Computed values

Calculations on MoSSe (#8) with HSE06+D3(BJ) yield a computed minimum direct energy gap of 2.009 eV. Calculations on BaMg2O7Si2 (#15) (+2% strain along [100], no Poisson relaxation) with r²SCAN yield a computed minimum direct energy gap of 5.413 eV. With GGA-PBEsol, we obtain for BaNiO2 (#63) ((100)-plane biaxial strain: +0.8%) a computed minimum direct energy gap of 0.391 eV. Calculations on AlGa3In4P8 (#115) with HSE yield a computed minimum direct energy gap of 1.960 eV and a median ħω of optical transitions of 5.157 eV. Calculations on Ge2N8SiSn3 (#160) with BEEF-vdW yield a computed minimum direct energy gap of 0.892 eV. With HSE06+D3(BJ), we obtain for C8H12O4 (#2) (at p = 8 GPa) a computed minimum direct energy gap of 4.859 eV and a hole effective mass (harmonic mean over directions) of 1.780 m_e. With r2SCAN+D3(BJ), we obtain for Cl5Lu2Na2Sb (#139) (at p = 1 GPa) a computed minimum direct energy gap of 0.500 eV. Calculations on CN2Zn (#194) with HSE yield a computed minimum direct energy gap of 3.280 eV, a G_Hill of 31.66 GPa, an aggregate Young's modulus Y (VRH) of 87.24 GPa, an elastic constant C11 of 150.8 GPa, an elastic constant C12 of 71.29 GPa and an elastic constant C13 of 79.42 GPa. With HSE06+D3(BJ), we obtain for F3P (#173) a computed minimum direct energy gap of 7.547 eV. Calculations on Sr3N2 (C2/m) with GGA-PBEsol yield a computed minimum direct energy gap of 0.871 eV. Calculations on KMgO4P (#14) with DSH yield a computed minimum direct energy gap of 9.477 eV. Calculations on BiMoN3 (Ama2) with HSE yield a computed minimum direct energy gap of 1.929 eV, a hole effective mass (harmonic mean over directions) of 0.444 m_e and a median ħω of optical transitions of 4.535 eV. When unstrained TeZn (F-43m) is measured, the band gap is 2.26 eV (298 K). Calculations on TeZn (#181) (-3.6% (11-20) biaxial strain, out-of-plane dimension fixed) with GGA-PBEsol yield a computed minimum direct energy gap of 0.633 eV. With GGA-PBEsol, we obtain for BiGa2AlN4 (I-4) a computed minimum direct energy gap of 1.248 eV. With HSE06+D3, we obtain for C6H4BrNO2 (#2) (at p = 1.5 GPa) a computed minimum direct energy gap of 4.209 eV and a hole effective mass (harmonic mean over directions) of 2.632 m_e. When unstrained Nb2O5 (orthorhombic, Pbam) is measured, the band gap is 3.5 eV. Calculations on N-Nb2O5 ((100)-plane biaxial strain: +3%) with HISS yield a computed minimum direct energy gap of 4.091 eV and a hole effective mass (harmonic mean over directions) of 7.916 m_e. With r2SCANh, we obtain for BaCl4Sn (#123) a computed minimum direct energy gap of 4.500 eV. With HSE, we obtain for AgCuK2Te2 (#187) a computed minimum direct energy gap of 1.296 eV and a hole effective mass (harmonic mean over directions) of 0.227 m_e. With RS-DDH, we obtain for Mg2NiO4 (#65) a computed minimum direct energy gap of 3.397 eV. Calculations on Pb4SnS5 (R-3m) (+4.5% shear strain between [11-20] and [1-100]) with GW (G₀W₀@r2SCAN) (remark: doubtful: the gap is so narrow that the bands may be crossed or inverted) yield a computed minimum direct energy gap of 0.378 eV. Calculations on CTe2 (#136) with HSE06+D3 yield a computed minimum direct energy gap of 1.905 eV. Calculations on Pb3SnTe3S (Cm) with GGA-PBEsol yield a computed minimum direct energy gap of 0.373 eV. Calculations on CaCdNb4O12 (C2/m) with r2SCAN0 yield a computed minimum direct energy gap of 6.006 eV. With PBEsol+D3(BJ), we obtain for Cl6CsI (#148) (-4.5% (0001) biaxial strain, out-of-plane dimension fixed) a computed minimum direct energy gap of 2.001 eV. Calculations on CF3I (#64) with HSE06+D3(BJ) yield a computed minimum direct energy gap of 4.852 eV and a hole effective mass (harmonic mean over directions) of 1.891 m_e. With DD-r2SCANH, we obtain for LiO2Ta (#160) a computed minimum direct energy gap of 2.907 eV. With HSE, we obtain for Au2CdGeS4 (#31) (+1.6% (100) biaxial strain, out-of-plane dimension fixed) a computed minimum direct energy gap of 2.366 eV. Calculations on CGa3NP2Si (#6) with HSE yield a computed minimum direct energy gap of 1.363 eV. With GW (G₀W₀@r2SCAN), we obtain for AlFeH6K (#149) (fixed KOsAlH6 cell) a computed minimum direct energy gap of 2.635 eV. In experiments on In3PAs2 (alloy, F-43m), the band gap is 0.7 eV (0 K, transmission edge and photoluminescence). With LAK, we obtain for In3PAs2 (I-4m2) a computed minimum direct energy gap of 0.573 eV. With HSE, we obtain for CdPb3Se4 (#139) a computed minimum direct energy gap of 0.714 eV. Calculations on Br5Cs2HfI (#107) ((110)-plane biaxial strain: +1%) with HSE yield a computed minimum direct energy gap of 3.921 eV, a hole effective mass (harmonic mean over directions) of 1.062 m_e, an energy difference ΔE with respect to the unstrained lattice of 0.218 meV per atom and an average in-plane stress (σxx + σyy)/2 (tensile > 0) of 0.114 GPa.